Calculated properties

Q: What does GGA-PBEsol give for Ba2CaH6 in P-3m1 (remark: without LO-TO splitting)?
A: The highest zone-center phonon frequency is 1168 cm⁻¹.

Q: What does GGA-PBEsol give for AlMo2N4V in P3m1, trigonal (remark: without LO-TO splitting)?
A: The highest zone-center phonon frequency is 790 cm⁻¹.

Task: estimate the GGA-PBEsol result for HfMgN4TiZn in P2/m, monoclinic (-1.2% biaxial strain in the (001) plane) (remark: without LO-TO splitting).
Answer: highest zone-center phonon frequency 699 cm⁻¹

Task: estimate the MACE-MPA-0 (machine-learned potential) result for CdHSbSr in P3m1, trigonal (remark: without LO-TO splitting).
Answer: highest zone-center phonon frequency 1095 cm⁻¹

Q: What does r2SCAN meta-GGA give for HgZn3Se2Te2 in P3m1 (+1.5% uniaxial strain along [11-20]) (remark: without LO-TO splitting)?
A: The highest zone-center phonon frequency is 215 cm⁻¹.

Task: estimate the PET-OMat-S+D3(BJ) (machine-learned potential) result for ordered In0.2Al0.8Sb in Cm, monoclinic (remark: without LO-TO splitting).
Answer: highest zone-center phonon frequency 320 cm⁻¹

Q: What does GGA-PBEsol give for PdPt2Zn4 in I4/mmm, tetragonal (remark: without LO-TO splitting)?
A: The highest zone-center phonon frequency is 245 cm⁻¹.

Q: What does SevenNet-0+D3(BJ) (machine-learned potential) give for AsCdClO2 in P21/m, monoclinic (remark: without LO-TO splitting)?
A: The highest zone-center phonon frequency is 637 cm⁻¹.

Q: What does r2SCAN meta-GGA give for AsGa3NP in Imm2, orthorhombic (remark: without LO-TO splitting)?
A: The highest zone-center phonon frequency is 473 cm⁻¹.

Q: What does GGA-PBEsol give for ZnGa2O4 in Imma (remark: without LO-TO splitting)?
A: The highest zone-center phonon frequency is 696 cm⁻¹.
When ZnGa2O4 (Fd-3m) is measured, the highest zone-centre phonon is 714 cm⁻¹ (Raman).

Task: estimate the HSE06 hybrid DFT result for NiSi in Pmmn, orthorhombic (+1.12% shear strain between [001] and [010]) (remark: without LO-TO splitting).
Answer: highest zone-center phonon frequency 420 cm⁻¹
In experiments on NiSi (Pnma), the highest zone-centre phonon is 398 cm⁻¹ (film, Raman scattering at room temperature).

Q: What does GGA-PBEsol give for ordered Mg0.75Zn0.25O in Imm2, orthorhombic (at 4 GPa) (remark: without LO-TO splitting)?
A: The highest zone-center phonon frequency is 571 cm⁻¹.

Task: estimate the GGA-PBEsol result for Cd3GaPt4 in I4/mmm, tetragonal (remark: without LO-TO splitting).
Answer: highest zone-center phonon frequency 196 cm⁻¹

Q: What does r2SCAN meta-GGA give for AuPd4Sn in C2/m, monoclinic (+1.5% uniaxial strain along [001]) (remark: without LO-TO splitting)?
A: The highest zone-center phonon frequency is 195 cm⁻¹.

Task: estimate the PET-OMat-S (machine-learned potential) result for CdMgSb4Sn2 in I-4, tetragonal (remark: without LO-TO splitting).
Answer: highest zone-center phonon frequency 236 cm⁻¹

Q: What does r2SCAN meta-GGA give for O8P2SrTa in C2/m, monoclinic (remark: without LO-TO splitting)?
A: The highest zone-center phonon frequency is 1202 cm⁻¹.